Calculated properties

layered LiCrO2
functional: r2SCAN
remark: not the ground state
mean atomic volume: 8.8 Å3/atom
experiment: volume 8.76 Å³/atom (diffraction)

LaFe2Zn2C (P4/mmm), on the lattice of LaRu2Zn2C
functional: r2SCAN
magnetic moment per atom: 0.79 μ_B/atom

KHCl2 (P21/m, monoclinic)
functional: rev-vdW-DF2
remark: without LO-TO splitting
highest optical phonon frequency at Γ: 2203 cm^-1

LiGe2 (R-3m, rhombohedral)
functional: r2SCAN
N(E) within ~0.2 eV of E_F: 0.325 states/eV per atom
mean magnitude of the group velocity on the Fermi surface: 7.095 10⁵ m/s

SrNi2Ga2 (I4/mmm, tetragonal)
functional: PBEsol
remark: without LO-TO splitting
highest optical phonon frequency at Γ: 251 cm^-1

Li2MgNi3H9 (P-3m1, trigonal), +1.5% isotropic strain within the (0001) plane
functional: PBEsol
N(E) within ~0.4 eV of E_F: 0.137 states/eV per atom
E_strained − E_unstrained: 1.550 meV atom⁻¹
mean in-plane stress σ_∥ (positive = tensile): 2.626 GPa

In2Ga2Al3Sb7 (R3m, rhombohedral)
functional: PET-OMat-S (machine-learned potential)
VRH shear modulus G: 23.08 GPa
Hill-averaged Young's modulus: 58.66 GPa
c11: 76.51 GPa
c12: 27.06 GPa
c13: 22.64 GPa
c33: 86.25 GPa

Ti3CrTe6 (R-3, rhombohedral)
functional: PBEsol
remark: without LO-TO splitting
highest optical phonon frequency at Γ: 279 cm^-1